Simulation summary

Within DFT (r2SCAN), rhombohedral zinc silicon nitride (ZnSiN$_2$) (R3m) is found to have a calculated direct band gap of 1.140 eV.

B2 TaRu was studied in DFT-PBEsol, where its volume equals 15.5 Å^3/atom. Experiment gives it a volume of 16.19 Å³/atom (diffraction).

orthorhombic ordered Hf$_{0.5}$Zr$_{0.5}$O$_2$ (Cmmm) (external pressure of 8 GPa) was studied in GW (G0W0 from LDA), where its calculated direct band gap equals 5.586 eV.

orthorhombic ZrTa$_3$Si$_2$ (Pmc2$_1$) (+3% (001) biaxial strain) was studied in optB88-vdW, where its DOS near E$_F$ (about ±0.4 eV) equals 0.619 states/eV per atom.

orthorhombic BaLaNiO$_4$ (Cmcm) was studied in PBE+U, where its ΔH$_f$ equals -2.61 eV per atom.

monoclinic InSbSeTe$_2$ (P2$_1$/m) was studied in PET-OMAD-S+D3(BJ) (machine-learned potential), where its lowest optical phonon frequency at Γ (imaginary shown as negative) equals 49.10 1/cm.

Within DFT-PBEsol, orthorhombic NiGe (Pnma) is found to have a volume of 13.1 Å^3/atom. Experiment gives it a volume of 13.40 Å³/atom (diffraction).

Mg3SeTe2 (P3m1) was studied in r2SCAN+D4, where its volume equals 30.7 Å^3/atom.

La2NiO4 (Fmmm) was studied in DFT (r2SCAN), where its net magnetization equals 0.00 Bohr magnetons per atom.

Within r2SCAN+D3(BJ), Al2SeS (P3m1) (+3% biaxial strain in the (0001) plane) is found to have a volume of 24.2 Å^3/atom.

Within DFT-PBEsol, rock salt tantalum carbide (Fm$\bar{3}$m) (remark: without LO-TO splitting) is found to have a highest phonon wavenumber at q = 0 (without LO–TO splitting) of 565 1/cm.

Within MACE-MPA-0 (machine-learned potential), rhombohedral ordered InP$_{0.75}$As$_{0.25}$ (R$\bar{3}$m) (-1.6% (10$\bar{1}$0) biaxial strain) is found to have an E$_{strained}$ − E$_{unstrained}$ of 4.189 meV/atom and a ⟨σ$_∥$⟩ (tension positive) of -1.978 GPa.

Within DFT (r2SCAN), trigonal Ga$_3$N$_2$As (P3m1) (+0.5% (0001) biaxial strain) is found to have a DOS near E$_F$ (about ±0.2 eV) of 0.083 states/eV per atom, an E$_{strained}$ − E$_{unstrained}$ of 0.588 meV/atom and a ⟨σ$_∥$⟩ (tension positive) of 1.334 GPa.

Mo4S7Se (Cm) was studied in PET-OMAD-S+D3(BJ) (machine-learned potential), where its volume equals 16.6 Å^3/atom.

monoclinic ordered Ba$_{0.5}$Sr$_{0.5}$Hf$_{0.5}$Ti$_{0.5}$O$_3$ (Cm) (+2% uniaxial strain parallel to [001]) was studied in PET-MAD-S 1.6 (machine-learned potential), where its E$_{strained}$ − E$_{unstrained}$ equals 4.143 meV/atom and its uniaxial stress (tension positive) equals 4.999 GPa.

Within DFT-PBE, MgGePAs (R3m) is found to have a ΔH$_f$ of -0.11 eV per atom.

orthorhombic TlGaSTe (Fmmm) (external pressure of 1 GPa) was studied in MS2, where its DOS near E$_F$ (about ±0.2 eV) equals 0.228 states/eV per atom.

trigonal Ga$_5$AlAs$_6$ (P3m1) (+0.8% uniaxial strain parallel to [1$\bar{1}$00]) was studied in HSE06@PBE, where its calculated direct band gap equals 0.905 eV.

In3AlN2Sb2 (Pmm2) (on the lattice of Ga3AlN2Sb2) was studied in DFT-PBEsol (remark: doubtful: the k-mesh, or the interpolation on it, may be too coarse), where its DOS near E$_F$ (about ±0.2 eV) equals 0.285 states/eV per atom.

tetragonal ScBiO$_2$S (I4mm) was studied in revPBE, where its harmonic average of the effective mass of holes over crystal directions equals 0.610 m_e.

Within PET-MAD-S 1.6 (machine-learned potential), GaY2BAs4 (Pm) is found to have a lowest optical phonon frequency at Γ (imaginary shown as negative) of 56.98 1/cm.

monoclinic cuprous chromite (CuCrO$_2$) (C2/m) was studied in hybrid DFT (HSE06), where its largest atomic spin magnetic moment equals 2.872 Bohr magnetons. Measurements on CuCrO2 (R-3m) find an ordered moment of 2.8 μB (single crystal, for Cr, 5 K, neutron diffraction).

hexagonal gold(I) iodide (AuI) (P6$_3$mc) was studied in DFT-PBEsol, where its lowest optical phonon frequency at Γ (imaginary shown as negative) equals 14.83 1/cm.

trigonal PbSnBi$_2$ (P3m1) (-0.75% (0001) biaxial strain) was studied in DFT-PBE, where its volume equals 38.4 Å^3/atom.

Within DFT (r2SCAN), C15 HfZn$_2$ is found to have a ΔH$_f$ of -0.25 eV per atom.

Within DFT (LDA), trigonal MoVTe$_2$Se$_2$ (P3m1) is found to have a DOS near E$_F$ (about ±0.2 eV) of 0.440 states/eV per atom, a degree of spin polarisation around E$_F$ of -17.13 % and a largest atomic spin magnetic moment of 0.557 Bohr magnetons.

hexagonal ZrMn$_6$Sn$_4$Ge$_2$ (P6/mmm) was studied in DFT-PBE, where its lattice parameter a equals 5.348 Å and its c lattice constant equals 8.607 Å.

Within DFT-PBE, Nb3MoRu5Co3 (Pmm2) (+2% uniaxial strain along [001]) is found to have a DOS near E$_F$ (about ±0.4 eV) of 1.077 states/eV per atom, an E$_{strained}$ − E$_{unstrained}$ of 2.948 meV/atom and a uniaxial stress (tension positive) of 3.905 GPa.

Within DFT (r2SCAN), trigonal ordered InP$_{0.5}$As$_{0.5}$ (P3m1) (+2% (0001) biaxial strain) is found to have a calculated electronic band gap of 0.29 eV.

orthorhombic Al$_3$PAs$_2$ (Cmc2$_1$) was studied in rSCAN (remark: doubtful), where its average electron effective mass equals 0.31 m_e.

Sn2S3Se (P3m1) was studied in PBE0@PBE, where its calculated electronic band gap equals 1.98 eV.

cubic MgAg$_3$ (Pm$\bar{3}$m) (in the unit cell of MgPd$_3$) was studied in DFT-PBEsol, where its B$_0$ equals 181 GPa.